DFT results

PET-OMat-S+D3(BJ) (machine-learned potential) run on Bi2Sb2S3Se3 in R3m, at 1 GPa finished: mean atomic volume = 25 Å^3/atom
GGA-PBEsol run on IrCo3Si4 in R3 finished: mean atomic volume = 11 Å^3/atom
MACE-MPA-0 (machine-learned potential) run on Zr2HfO6 in P-3m1, at 7.5 gigapascals finished: mean atomic volume = 11 Å^3/atom
PET-OMat-S (machine-learned potential) run on α-Ta2C in P-3m1 finished: mean atomic volume = 14 Å^3/atom; vs experimental value: volume 13.77 Å³/atom (293 K, diffraction)
Stillinger-Weber (force field) run on CdZnSe2 in P-4m2 finished: mean atomic volume = 25 Å^3/atom
PET-OMAD-S (machine-learned potential) run on Zr3N in R-3c, -0.75% biaxial strain parallel to (0001) finished: mean atomic volume = 17 Å^3/atom
LDA run on Ti2CS2 in I4/mmm, at 8 gigapascals finished: mean atomic volume = 14 Å^3/atom
PET-OMat-S (machine-learned potential) run on MgCdZnO3 in P3m1 finished: mean atomic volume = 11 Å^3/atom
GGA-PBEsol run on NaLi3H4 in Pmmm, +1.5% biaxial strain parallel to (100) finished: mean atomic volume = 10 Å^3/atom
r²SCAN run on K2TaNbO6 in R3m finished: mean atomic volume = 13 Å^3/atom
GGA-PBEsol run on Ta3CS2 in Amm2 finished: mean atomic volume = 15 Å^3/atom
GGA-PBE run on ZrTi9Ge6 in Amm2, -0.8% biaxial strain parallel to (010) finished: mean atomic volume = 16 Å^3/atom
LDA run on Pb3Si2C in I-4m2 finished: mean atomic volume = 25 Å^3/atom
r²SCAN run on elpasolite Cs2NaInCl6 finished: mean atomic volume = 29 Å^3/atom
PET-OMat-S (machine-learned potential) run on TaMoC2 in P-6m2 finished: mean atomic volume = 13 Å^3/atom
MACE-MPA-0 (machine-learned potential) run on zinc-blende BP in F-43m, +1.5% biaxial strain in the (001) plane finished: mean atomic volume = 12 Å^3/atom; vs experimental value: unstrained BP (F-43m): volume 11.77 Å³/atom (diffraction)
MACE-MPA-0 (machine-learned potential) run on NaVO2 in C2/m finished: mean atomic volume = 11 Å^3/atom
MACE-MPA-0+D3(BJ) (machine-learned potential) run on CuNbO3 in Cc finished: mean atomic volume = 11 Å^3/atom; vs experimental value: CuNbO3 (C2/m): volume 13.54 Å³/atom (diffraction)
GGA-PBE run on GaAlP2 in R3m, +3% uniaxial strain along [1-100] finished: mean atomic volume = 21 Å^3/atom
rigid-ion Morse (force field) run on GeSiO4 in Cmmm, +1.5% biaxial strain in the (001) plane finished: mean atomic volume = 9 Å^3/atom
PET-OMat-S (machine-learned potential) run on Ta6NbC7 in Immm, +1% biaxial strain parallel to (010) finished: mean atomic volume = 11 Å^3/atom
GGA-PBEsol run on TaSi2C3 in P3m1 finished: mean atomic volume = 12 Å^3/atom
PBE+D3(BJ) run on TaWS2Se2 in P3m1, -3% biaxial strain parallel to (0001) finished: mean atomic volume = 18 Å^3/atom
GGA-PBEsol run on PbLaFe2O6 in R32 finished: mean atomic volume = 11 Å^3/atom
SevenNet-0 (machine-learned potential) run on ScGaAl2N4 in P4/mmm finished: mean atomic volume = 10 Å^3/atom
GGA-PBEsol run on C15 CaRh2, at 5 gigapascals finished: mean atomic volume = 17 Å^3/atom
LDA run on MgCd4Se2Te3 in I-4m2, [110] axis strained uniaxially by -1.5% finished: mean atomic volume = 31 Å^3/atom
PET-OMat-S (machine-learned potential) run on HfZr2TiN4 in C2/m finished: mean atomic volume = 11 Å^3/atom
GFN1-xTB (tight binding) run on Sn2GeSi2 in R3m, +1% biaxial strain parallel to (0001) finished: mean atomic volume = 27 Å^3/atom
GGA-PBEsol run on CaCu5-type LaCo5 in P6/mmm finished: mean atomic volume = 14 Å^3/atom; vs experimental value: volume 14.96 Å³/atom (diffraction)
PET-OMAD-S (machine-learned potential) run on Ti2CdPb in Pmmm, +1.5% biaxial strain parallel to (001) finished: mean atomic volume = 19 Å^3/atom
PET-MAD-S 1.6 (machine-learned potential) run on SnMoO4F2 in Pmmm, at 4 gigapascals finished: mean atomic volume = 15 Å^3/atom